Calculated properties

Ba2CoReO6 (I4/mmm), on the lattice of Sr2CoReO6 / PBE+U / highest spin moment of any atom 2.751 μ_B
ThGa (Cmcm, #63), on the lattice of ThAl / PBEsol / transverse wave speed c$_T$ in a polycrystalline solid 2.084 km/s / Debye temperature Θ$_D$ from the average sound velocity 233.0 K
Ge$_{11}$C (P3m1, #156) / PBE / ΔH$_f$ 0.25 eV atom⁻¹
V2WMoTe8 (P-6m2) / LDA (remark: doubtful: it includes the strain energy of another functional's geometry) / ΔH$_f$ -0.20 eV atom⁻¹
diindium trioxide (Pbcn, #60) / PBE / lowest zone-center optical phonon frequency (negative if imaginary) 91.35 1/cm
anatase titanium(IV) oxide (I4$_1$/amd, #141), -2% uniaxial strain along [110] / PBEsol / V/N 11.3 Å³ per atom [observed: unstrained TiO2 (I41/amd): volume 11.37 Å³/atom (298 K, diffraction)]
zirconium(IV) selenide, nanosheet / r2SCAN / conduction band minimum below the vacuum level 5.11 eV
Ge$_4$Si (C2/m, #12) / PBE / a-axis length 20.95 angstrom / b-axis lattice constant 4.033 angstrom / c lattice constant 5.700 angstrom / theoretical density 4.567 g/cc / average nearest-neighbour interatomic distance 2.445 angstrom / β angle of the conventional unit cell 105.8 °